Au2 Ba2 Cu10 La5 (R-3m) | r2SCAN | volume 24.4 Å³/atom
Mg2 Sc2 Te5 (P6₃/mmc) | r2SCAN | volume 29.0 Å³/atom
Ga4 Re24 Zr1 (I-43m) | r2SCAN | volume 15.2 Å³/atom
reidite (ZrSiO4) (I41/a) | r2SCAN | volume 9.8 Å³/atom; vs lab value: volume = 9.81 Å³/atom (diffraction)
In1 Nb8 P4 Se8 (P-6m2) | r2SCAN+rVV10 | volume 20.8 Å³/atom
Sr4ThO4N (I4/mmm) | r2SCAN+rVV10 | volume 16.9 Å³/atom
L12 FePd₃ | r2SCAN | volume 14.5 Å³/atom
O4 Pb1 Zr1 (P2/c) | r2SCAN | volume 13.2 Å³/atom